First-principles data

When the tantalum niobium phosphide TaNb$_{4}$P$_{5}$ [No. 187] ((0001) in-plane biaxial strain of +2%, no out-of-plane cell relaxation) is calculated with PBEsol, the mean distance to the nearest neighbour is 2.551 Å, the shortest distance from Nb to its first shell of neighbours is 2.550 Å and the longest distance from Nb to its first shell of neighbours is 2.553 Å.

When InGa2PSb2 [Imm2] (+2.4% uniaxial strain along [100]) is calculated with SevenNet-0 (machine-learned potential), the volume is 28.9 Å³/atom.

When Ta2WN3 [P-62m] is calculated with PBE, the lowest optical phonon at the zone centre (negative if imaginary) is 144.7 cm⁻¹.

We ran CHGNet 0.3.0 (machine-learned potential) on antifluorite Mg$_{2}$Pb and found that its bulk modulus is 30 GPa. In experiments on Mg2Pb (Fm-3m), the bulk modulus is 38.6 GPa.

We ran SCAN on Ni3B [Pnma] (-1.2% uniaxial strain along [010]) and found that its calculated band gap is 0.00 eV. In the lab, unstrained Ni3B (Pnma) shows a band gap of 0 eV (a metal, no gap).

When GeSi2O6 [C2] (+0.8% biaxial strain in the (001) plane) is calculated with PBE, the calculated band gap is 4.53 eV.

We ran PBE on the copper nickel fluoride CuNiF$_{4}$ [No. 65] (uniaxial strain ε = +1.5% along [100]) (remark: doubtful) and found that its volume is 11.8 Å³/atom.

We ran PBE on the magnesium tin arsenide MgSnAs$_{2}$ [No. 160] (uniaxial strain ε = -1.5% along [0001]) and found that its lattice constant a is 4.355 Å, its lattice constant c is 20.75 Å, its density is 4.281 g/cm³, its mean distance to the nearest neighbour is 2.605 Å, its shortest distance from Sn to its first shell of neighbours is 2.567 Å and its longest distance from Sn to its first shell of neighbours is 2.754 Å.

When NiSb3 [Im-3] (on the lattice of RhSb3) is calculated with PBE, the calculated band gap is 0.00 eV.

We ran PET-MAD-S 1.6 (machine-learned potential) on the indium gallium aluminum selenide InGa$_{2}$AlSe$_{6}$ [No. 146] ((0001) in-plane biaxial strain of +0.8%) and found that its energy relative to the unstrained cell is 1.309 meV/atom and its mean in-plane stress, positive in tension is 1.153 GPa.

We ran PBEsol on Cd$_{2}$MgSeTe$_{2}$ [No. 8] (uniaxial strain ε = +3% along [010]) and found that its longest distance from Mg to its first shell of neighbours is 2.796 Å and its mean transverse strain is -1.077 %.

We ran SevenNet-l3i5 (machine-learned potential) on WTiCN [P-3m1] (+0.75% biaxial strain in the (0001) plane) and found that its volume is 10.3 Å³/atom.

We ran PBEsol on hexagonal GaP ((10$\bar{1}$0) in-plane biaxial strain of -2%) and found that its volume is 19.5 Å³/atom. As measured, unstrained GaP (F-43m) has a volume of 20.24 Å³/atom (diffraction).

We ran PBE on Pb$_{2}$SSe [No. 166] (remark: doubtful: it includes the strain energy of another functional's geometry) and found that its formation energy is -0.55 eV/atom.

We ran PBEsol on the lead hafnium titanium oxide Pb$_{2}$HfTiO$_{6}$ [No. 99] ((110) in-plane biaxial strain of +0.8%) and found that its lattice constant a is 5.638 Å, its lattice constant c is 4.221 Å, its density is 9.118 g/cm³, its mean distance to the nearest neighbour is 2.044 Å, its shortest distance from Pb to its first shell of neighbours is 2.530 Å and its longest distance from Pb to its first shell of neighbours is 2.869 Å.

We ran PBE+U on the lithium cadmium iron oxide Li$_{2}$CdFeO$_{3}$ [No. 136] and found that its volume is 12.5 Å³/atom.

We ran LDA on AlB$_{3}$N$_{4}$ [No. 25] (remark: doubtful: it includes the strain energy of another functional's geometry) and found that its formation energy is -1.15 eV/atom.

When Co$_{4}$Cu intermetallic [No. 8] (uniaxial strain ε = -2% along [100]) is calculated with PBEsol, the magnetic moment is 1.24 μB/atom.

When rocksalt SSc is calculated with LDA (remark: without LO-TO splitting), the highest zone-center phonon is 342 cm-1.

When ZrWNi intermetallic [No. 74] (NSP calculation) is calculated with PBE, the density of states within about 0.4 eV of the Fermi level is 1.230 states/eV per atom and the energy relative to the ferromagnetic start is 2.04 meV per Ni atom.

When GaAl3PSbAs2 [Amm2] (+1.2% biaxial strain in the (001) plane) is calculated with SevenNet-0+D3(BJ) (machine-learned potential), the volume is 23.4 Å³/atom.

We ran PBE+D3(BJ) on MgN$_{2}$Si [No. 160] (remark: doubtful: it includes the strain energy of another functional's geometry) and found that its formation energy is -0.94 eV/atom.

We ran LDA on hexagonal Na$_{3}$Sb (remark: without LO-TO splitting) and found that its highest zone-center phonon is 207 cm-1.

We ran revPBE+D3(BJ) on AsPRb$_{4}$Zn [No. 160] and found that its volume is 39.8 Å³/atom.

We ran PBEsol on orthorhombic GeN$_{2}$Zn [No. 33] ((001) in-plane biaxial strain of +3%) and found that its lattice constant a is 5.623 Å, its lattice constant b is 6.613 Å, its lattice constant c is 5.118 Å, its density is 5.795 g/cm³, its mean distance to the nearest neighbour is 1.929 Å and its shortest distance from Zn to its first shell of neighbours is 2.042 Å. Measurements on GeN2Zn (Pna21) find a = 5.467, b = 6.446, c = 5.191 Å (powder XRD, on the paper's own axes).

We ran r2SCAN+D3(BJ) on rock-salt AgCl [Fm-3m] (remark: doubtful: it includes the strain energy of another functional's geometry) and found that its formation energy is -0.64 eV/atom. Measurements on AgCl (Fm-3m) find a formation enthalpy of -127.07 kJ/mol (298.15 K).

When the lanthanum vanadium telluride LaVTe$_{4}$ [No. 10] is calculated with HSE06, the magnetic moment is 0.30 μB/atom.

We ran PBEsol on the cesium thallium manganese fluoride Cs$_{2}$TlMnF$_{6}$ [No. 225] and found that its density of states within about 0.2 eV of the Fermi level is 0.369 states/eV per atom, its spin polarisation near the Fermi level is 100 % and its largest spin moment on one atom is 3.915 μB.

When HfZr3Si8 [C222] (on the lattice of HfTi3Si8) is calculated with vdW-DF-cx, the density of states within about 0.4 eV of the Fermi level is 0.311 states/eV per atom.

When Zr$_{2}$PdNi intermetallic [No. 123] is calculated with PBEsol (remark: without LO-TO splitting), the highest zone-center phonon is 208 cm-1.

When RuFe$_{2}$Pd intermetallic [No. 123] ((100) in-plane biaxial strain of -1.5%) is calculated with MACE-MPA-0 (machine-learned potential) (remark: not the ground state), the energy relative to the unstrained cell is 0.330 meV/atom and the mean in-plane stress, positive in tension is -0.045 GPa.

When AlAsBiIn [No. 156] (constrained to the InAlAsSb lattice) is calculated with HSE06, the calculated band gap is 0.00 eV.